Fe1 K1 Se2 in C2/c | r2SCAN (remark: doubtful: it includes the strain energy of another functional's geometry) | formation energy -0.91 eV/atom
As2 Au1 Ba2 Pt1 in P-6m2, +1.5% biaxial strain in the (11-20) plane | PET-MAD-S 1.6 (machine-learned potential) | volume 27.2 Å³/atom
C6 Nb5 in P6_3/mcm | PBEsol | formation energy -0.15 eV/atom
B6 N5 P1 in Cm, +1% biaxial strain in the (010) plane | r2SCAN+D3(BJ)-ATM | mean electron effective mass 0.45 m_e
Al2 Ga1 In1 O6 in R3, +0.8% uniaxial strain along [11-20] | PBEsol | volume 9.7 Å³/atom
Ca1 O4 Zn3 in Amm2 | RPBE | volume 14.1 Å³/atom
beta-Sn3N4 | MACE-MPA-0 (machine-learned potential) | shear modulus (Hill average) 36.59 GPa | Young's modulus (Hill average) 100.2 GPa | elastic constant C11 178.0 GPa | elastic constant C12 103.2 GPa | elastic constant C13 92.98 GPa | elastic constant C33 223.6 GPa; vs measured: Sn3N4 (γ, spinel, Fd-3m): shear modulus = 64 GPa (nanoindentation)
In2 N5 Sc2 Y1 in Immm, -0.8% biaxial strain in the (001) plane | HSEsol | calculated smallest direct gap 2.024 eV
C2 Mo1 Zr1 in P4/mmm, +1.5% biaxial strain in the (001) plane | r2SCAN | calculated band gap 0.00 eV
Ge1 O8 Ti3 in Pmmm | PBEsol | hole mass (harmonic mean over directions) 2.011 m_e
CoSe in P63/mmc, at 4 GPa | r2SCAN | density of states within about 0.2 eV of the Fermi level 0.742 states/eV per atom | mean Fermi velocity 2.999 10⁵ m/s
Ag1 Cu1 K4 P2 in C2/m, +1% biaxial strain in the (100) plane | r2SCAN | calculated band gap 1.42 eV
Cd1 Fe3 Sn1 in R3m | PET-OMat-S (machine-learned potential) | volume 16.0 Å³/atom
Ge1 Se1 in P6_3/mmc | PET-OMat-S (machine-learned potential) (remark: doubtful: it includes the strain energy of another functional's geometry) | energy relative to the Pnma structure 65.08 meV/atom
Pt1 S4 Sn1 in P-3m1 | PBE+D3(BJ) | lowest optical phonon at the zone centre (negative if imaginary) 33.25 cm⁻¹ | mean electronic relative permittivity 12.07 | long-wavelength refractive index (mean over directions) 3.475
TaW3 in Pm-3n, -2% biaxial strain in the (110) plane | LDA | density of states within about 0.2 eV of the Fermi level 0.648 states/eV per atom | energy relative to the unstrained cell 17.46 meV/atom | mean in-plane stress, positive in tension -8.864 GPa
Al1 N2 Sc1 in P4/mmm | PBEsol | volume 9.9 Å³/atom
Sb2Se2Te in R-3m, +2% biaxial strain in the (0001) plane | LDA | volume 27.8 Å³/atom; vs measured: unstrained Sb2Se2Te (R3m): volume = 28.79 Å³/atom (diffraction)
AlN, sheet, +0.8% biaxial strain in its plane | rev-vdW-DF2 (remark: without LO-TO splitting) | highest zone-center phonon frequency 832 cm-1
Fe3CoB2 in Fmm2, +0.8% biaxial strain in the (010) plane | LDA | lattice constant a 4.121 Å | lattice constant b 6.881 Å | lattice constant c 7.057 Å | density 8.234 g/cm³ | mean distance to the nearest neighbour 2.093 Å | shortest distance from B to its first shell of neighbours 2.061 Å
W5Si3 in I4/mcm, -1% uniaxial strain along [001] | PBEsol | mean transverse strain 0.261 %
BaSrZr2O6 in Amm2, +2% biaxial strain in the (001) plane | PBEsol | calculated smallest direct gap 3.253 eV
Ni4 Pt1 in R-3m, -1% biaxial strain in the (0001) plane | PET-OMat-S (machine-learned potential) | energy relative to the unstrained cell 3.374 meV/atom | mean in-plane stress, positive in tension -4.602 GPa
Cs1 La1 Te2 in R-3m | PBEsol | lowest optical phonon at the zone centre (negative if imaginary) 51.43 cm⁻¹
delafossite CuAlO2 in R-3m, -2.4% biaxial strain in the (0001) plane | LDA | volume 9.2 Å³/atom; vs measured: unstrained CuAlO2 (R-3m): volume = 10.04 Å³/atom (diffraction)
S1 Se1 Zr1 in P3m1 | PBE+D3(BJ) (remark: without LO-TO splitting) | highest zone-center phonon frequency 309 cm-1
B1 P1 in P6_3/mmc | rev-vdW-DF2 | volume 15.8 Å³/atom; vs measured: B1 P1 (F-43m): volume = 11.68 Å³/atom (diffraction)
Hf1 Nb2 O8 Ti1 in Cmm2, +3% uniaxial strain along [001] | PBE (remark: doubtful) | density of states within about 0.4 eV of the Fermi level 0.577 states/eV per atom
S5 Se1 Zn6 in P3m1 | PBE | volume 20.7 Å³/atom
Nb1 O5 Ta1 in Pmm2, +2% biaxial strain in the (001) plane | SevenNet-l3i5+D3(BJ) (machine-learned potential) | energy relative to the unstrained cell 9.452 meV/atom | mean in-plane stress, positive in tension 5.641 GPa
Al4 S1 Se3 in P3m1, +2.4% biaxial strain in the (0001) plane | r2SCAN+rVV10 | hole mass (harmonic mean over directions) 0.518 m_e
C1 N1 V1 W1 in R3m, +2% uniaxial strain along [0001], other dimensions held | r2SCAN | mean distance to the nearest neighbour 2.070 Å | shortest distance from W to its first shell of neighbours 2.156 Å | longest distance from W to its first shell of neighbours 2.172 Å